Computed values

Compound	Space group	System	Functional	Remark	Result	experiment
intermetallic Co3Cu4Pt	P3m1	(0001) in-plane biaxial strain of +2.4%, no out-of-plane cell relaxation	MACE-MPA-0 (machine-learned potential)	-	strain energy 16.37 meV/atom; mean in-plane stress σ_∥ (positive = tensile) 8.320 GPa	-
indium scandium aluminum nitride InScAlN3	P21	lattice fixed to that of InGaAlN3	hybrid DFT (HSE06)	-	calculated direct band gap 4.460 eV	-
HgGeS2	-	atomically thin sheet, lattice fixed to that of HgGeSe2	DFT-PBEsol	doubtful	electron affinity 5.43 eV	-
SrCaHf2O6	I-42m	-	r²SCAN+rVV10	-	harmonic mean of the directional hole effective masses 1.086 mₑ	-
B32 LiCd	-	-	PET-OMAD-S (machine-learned potential)	-	bulk modulus K 42 GPa	-
Zr4GeO10	Immm	-	PBE0+D3(BJ)-ATM	-	calculated E_gap 3.44 eV	-
intermetallic CoNi3Al4	P4/mmm	at p = 3 GPa	DFT-PBEsol	-	cell volume per atom 11.4 Å^3/atom	-
InGaSbAs	P3m1	-	DFT-PBEsol	-	crystal density 5.559 g/cm3; mean nearest-neighbor separation 2.607 Å; lattice constant a 4.290 Å; cell length c 7.144 Å; average distance from the Sb site to its 4 nearest neighbors 2.716 Å	-
Hf2SnSiO8	I-4m2	+4.5% biaxial strain in the (100) plane	DFT-PBEsol	-	lowest optical-branch frequency at the BZ center (negative for an imaginary mode) -47.27 cm⁻¹; one-third of the trace of the high-frequency dielectric tensor 4.468; mean long-wavelength refractive index 2.114	-
perovskite SrVO3	-	-	PBE+U	doubtful	largest local magnetic moment (spin contribution) 1.062 Bohr magnetons	-
B20 FeSi	-	-	PBEsol0	-	calculated E_gap 2.20 eV	band gap = 0.05 eV (B20, at low temperature, approximate)
hexagonal La2O3	P-3m1	-1% uniaxial strain along [1-100]	r²SCAN+D3(BJ)-ATM	doubtful	m_e* 1.38 mₑ	-
TaPtS2Se2	P-3m1	(0001) in-plane biaxial strain of +1%, no out-of-plane cell relaxation	PBE+D3(BJ)	-	calculated E_gap 0.00 eV	-
Hg3S2Se	Imm2	-	DFT-PBEsol	-	cell volume per atom 26.5 Å^3/atom	-
cerium zirconium oxide Ce2ZrO6	P-3m1	-	DFT-PBE	-	calculated direct band gap 1.998 eV	-
In2GaTe2Se	P3m1	biaxially strained by -1.5% in the (0001) plane	DFT-PBEsol	-	strain along the (0001) plane normal 1.845 %	-
Mo2S3Se	-	atomically thin sheet, ε_biax = +2% in plane	hybrid DFT (HSE06)	-	calculated direct band gap 1.909 eV	-
AlB3N4	Pmm2	at 0.5 GPa	HSE06@PBE	-	calculated direct band gap 4.195 eV	-
intermetallic AgPdSn	I4/mmm	-	PET-OMat-S (machine-learned potential)	-	cell volume per atom 19.3 Å^3/atom	-
lead zirconium oxide PbZrO3	Amm2	biaxially strained by -0.8% in the (001) plane	DFT (r2SCAN)	-	cell volume per atom 14.6 Å^3/atom	unstrained PbZrO3 (Amm2): volume = 14.36 Å³/atom (diffraction)
Pt2NCl	P-4m2	-	DFT (LDA)	-	cell volume per atom 14.7 Å^3/atom	-
indium scandium aluminum nitride In2ScAlN4	Pm	-	PET-OMat-S (machine-learned potential)	-	G_VRH 59.85 GPa; Hill-averaged Young's modulus 156.6 GPa	-
β-NiAs2	-	-	DFT-PBEsol	-	cell volume per atom 16.1 Å^3/atom	volume = 16.29 Å³/atom (diffraction)
Co2Pd3Si10	I4/mmm	+1.6% biaxial strain in the (001) plane	vdW-DF	doubtful	strain energy 2.044 meV/atom	-
hawleyite (CdS)	-	-	DFT-PBE	-	E_f -0.64 eV atom⁻¹	formation enthalpy = -148 kJ/mol, or -0.765 eV per atom (give or take 0.022, at 298 K, by oxide melt solution calorimetry)
In2BN3	P63mc	-	DFT-PBEsol	-	calculated direct band gap 0.391 eV	-
SnCdSeTe	P4/mmm	lattice fixed to that of SnGeSeTe	DFT-PBE	-	N(E) within ~0.2 eV of E_F 0.193 states/eV per atom; average band velocity magnitude at E_F 6.982 10⁵ m/s	-
intermetallic Fe3CoPt4	C2/m	+1% axial strain along [001] at fixed cross-section	DFT-PBE	-	magnetization M 1.55 μB/atom	-
anatase TiO2	I41/amd	biaxially strained by +1.5% in the (001) plane	rigid-ion Morse (force field)	-	cell volume per atom 11.5 Å^3/atom	unstrained TiO2 (I41/amd): volume = 11.36 Å³/atom (diffraction)
Sr6SnGeO2	Pmma	ordering with Pmma symmetry, 33% of pairs unlike	SevenNet-l3i5 (machine-learned potential)	-	energy relative to the ordered Imm2 structure 1.049 meV/atom	-
intermetallic Ru3Co2Ni	P-3m1	-	PET-OMat-S (machine-learned potential)	-	elastic constant C44 39.74 GPa; Voigt-Reuss-Hill Poisson ratio ν_VRH 0.413; longitudinal sound velocity v_l (polycrystalline) 5.217 km/s; S-wave velocity of the polycrystalline material 2.012 km/s; Debye temperature (elastic) 293.2 K	-
rock-salt VN	-	-	DFT-PBE	-	N(E) within ~0.2 eV of E_F 0.844 states/eV per atom; average band velocity magnitude at E_F 4.311 10⁵ m/s	-